Computed values

- LaAlCl6 (Fm-3m): LAK volume 33 Å³ per atom
- Hf2PtS5Se (P3m1): rVV10 volume 22 Å³ per atom
- MgTiN2 (No. 166), biaxial ε_∥ = +3%, (0001) plane: r2SCAN volume 10 Å³ per atom
- AuSe2 (No. 194): HSE06 volume 24 Å³ per atom
- Cr3Si-type Mo3Pt: PET-MAD-S 1.6 (machine-learned potential) volume 16 Å³ per atom; vs experiment: volume 15.50 Å³/atom (diffraction)
- ordered Cd0.25Zn0.75Se0.25Te0.75 (No. 160), under 2 GPa: WC volume 28 Å³ per atom
- ordered Sn0.5Si0.5SSe (No. 5): r2SCAN volume 28 Å³ per atom
- ZrGe2O6 (No. 8): OFR2 volume 11 Å³ per atom
- VInF3 (No. 221): TPSSh volume 15 Å³ per atom
- GaAl2BSb4 (No. 38): r2SCAN volume 26 Å³ per atom
- Sn3Si5 (R3m): MACE-MPA-0 (machine-learned potential) volume 26 Å³ per atom
- AgIn (No. 11): optB88-vdW volume 22 Å³ per atom
- CdO (Fm-3m), -0.8% uniaxial strain along [001]: HSE06 volume 13 Å³ per atom; vs experiment: unstrained CdO (Fm-3m): volume 12.95 Å³/atom (diffraction)
- ZrWCoSi2 (No. 119), biaxial ε_∥ = -1.5%, (110) plane: HSE06 volume 15 Å³ per atom
- ordered Ba0.5Sr0.5AgAs (No. 164): PBEsol volume 25 Å³ per atom
- ordered MgS0.5Te0.5 (No. 160), biaxial ε_∥ = +3%, (0001) plane: PET-MAD-S 1.6 (machine-learned potential) volume 29 Å³ per atom